Benchmark for LaRh3 (R-3m)

Volume
- calculated, RPBE: 18.87 Å³/atom
- calculated, r2SCAN: 18.08 Å³/atom
- calculated, PBE: 18.42 Å³/atom
- calculated, PET-OMat-S (machine-learned potential): 18.41 Å³/atom
- calculated, PBEsol: 17.6 Å³/atom
- measured: 18.06 Å³/atom (diffraction)

Lattice constant a
- calculated, PBEsol: 5.274 Å
- measured: 5.326 Å (diffraction)

Lattice constant c
- calculated, PBEsol: 26.31 Å
- measured: 26.46 Å (diffraction)